When LiIO₂F₂ in #4 is calculated with DFT-HSE06, the computed E_gap is 6.0 eV. We ran DFT-r2SCAN on YMgNiAl3 in Cmcm and found that its crystal density is 3.89 g cm⁻³, its signed distance to the hull of all other phases (positive above) is -1 meV atom⁻¹, its crystal binding energy relative to isolated atoms is 4.07 eV/atom and its N(E_F) is 0.32 per eV per atom. When KBrO₃ in #160 is calculated with r2SCAN+rVV10, the cell volume per atom is 16 A^3/atom. Experiment gives it a volume of 16.95 Å³/atom (diffraction). We ran r2SCAN+rVV10, for the best-conducting or the mean polarisation on Lu₄NH₄ in #164 and found that its energy ħω_pl of the lowest plasma resonance (highest-conductivity or mean polarisation) is 13.08 eV. We ran Boltzmann transport at a constant relaxation time (r2SCAN's bands fitted to HSE06's, with spin-orbit coupling) on Sr₂GaNbO₆ in #87 (temperature: 600, bands: hse06, doping: 21) and found that its S (n-type, 10²¹ cm⁻³, 600 K, constant τ) is -201 μV/K, its conductivity effective mass m*_c at 600 K for an electron concentration of 10²¹ cm⁻³ is 2.28 m_0, its N_v*K* (n-type, n = 10²¹ cm⁻³, T = 600 K) is 3.1, its (S²σ)_max for electron doping (CRTA, τ = 10 fs, T = 600 K) is 50.2 μW/(cm K²), its best-axis power factor S²σ at optimal electron doping at 600 K for a relaxation time of 10 fs is 56.6 μW/(cm K²) and its best-to-worst-axis S²σ ratio at 600 K, at the electron concentration that maximises the best-axis S²σ is 1.2. We ran r2SCAN+rVV10 on CsRbPd₂Te₄ in #20 (temperature: 300) and found that its highest principal lattice thermal conductivity (LTC) at room temperature from an r2SCAN phonon BTE calculation is 0.32 W/m-K, its directionally averaged lattice thermal conductivity κ_l at room temperature for a monoisotopic composition (Peierls–Boltzmann equation, r2SCAN) is 0.28 W/m-K, its four-phonon scattering fraction for heat-carrying modes at room temperature from the Boltzmann transport equation with r2SCAN is 14 %, its mean free path above which phonons carry half of the heat at room temperature (Boltzmann transport, r²SCAN) is 9.5 nm, its r2SCAN phonon thermal conductivity in the a direction at room temperature from Boltzmann transport theory is 0.20 W/m-K and its lattice contribution to the thermal conductivity along b at room temperature (Boltzmann transport, r2SCAN meta-GGA) is 0.32 W/m-K. When BIBO (BiB₃O₆) is calculated with DFT-HSE06, the clamped-ion dielectric permittivity ε(∞) is 3.08, the wavenumber of the lowest optical phonon at the Γ point is 124 cm^-1 and the maximum phonon frequency ω_max at Γ (with NAC) is 1553 cm^-1. In experiments on it, the electronic permittivity is 2.9 (monoclinic, single crystal, along b, 300 K, polarized IR reflectivity). We ran DFT-PBEsol on BaPdSi3 in I4mm and found that its logarithmically averaged phonon energy ħω_log is 20.7 meV, its λ_L (clean limit) is 49 nm, its clean-limit coherence length is 546 nm, its relative width of the superconducting gap distribution on the Fermi surface is 46 % and its electron–phonon coupling constant times mean square phonon energy is 306 meV². When rock-salt CaTe in Fm-3m is calculated with r2SCAN+rVV10, the cell volume per atom is 32 A^3/atom. In the lab, it shows a volume of 31.93 Å³/atom (diffraction). When NaPa3O8 in I4/mmm is calculated with r2SCAN, of the electrons alone, at long wavelengths, the optical birefringence is 0.018 and the n is 2.320. When Th₂GeN₂Se₂ in #166 is calculated with DFT-r2SCAN (remark: without LO-TO splitting), the maximum zone-center phonon frequency (no LO-TO splitting) is 510 cm^-1. When As2P2S4 in P21/c is calculated with DFT-HSE06, the computed E_gap is 2.9 eV. When half-Heusler LiZnSb is calculated with DFT-r2SCAN, the maximum electron or hole effective mass over all directions is 0.23 m_0. We ran DFT-r2SCAN on AgS in #194 and found that its heat of formation is -0.1 eV/atom. When CoOsP₆ in #12 is calculated with DFT-PBE, the heat of formation is -0.4 eV/atom. When Li2Mg2HgCd5 in P21/m is calculated with DFT-r2SCAN, the crystal density is 6.93 g cm⁻³, the signed distance to the hull of all other phases (positive above) is 10 meV atom⁻¹, the crystal binding energy relative to isolated atoms is 1.44 eV/atom and the N(E_F) is 0.28 per eV per atom. When YNiGe₂ in #63 is calculated with PET-OMAD, the (∂P/∂T)_V at room temperature (MLIP) is 3.93 MPa/K. We ran DFT-HSE06 on FeSeS in #198 and found that its computed minimum direct band gap is 1.84 eV. When KMgH₃ in #221 is calculated with DD-r2SCANH, the E_g^dir − E_g (DD-r2SCANH) is 2.38 eV. When Zn₂P₂Se₆ in #162 is calculated with vdW-DF3-opt2, the heat of formation is -0.3 eV/atom. We ran DFT-r2SCAN on MnH3AsO6 in P63 and found that its cell volume per atom is 9 A^3/atom. When Ag₆O in #164 is calculated with r2SCAN+rVV10, the cell volume per atom is 16 A^3/atom. We ran r2SCAN, of the electrons alone, at long wavelengths on AgSb₂Se₃Cl in #11 and found that its optical birefringence is 0.971 and its n is 3.834. When AgNO3 in P21/m is calculated with DFT-HSE06, the computed E_gap is 3.7 eV.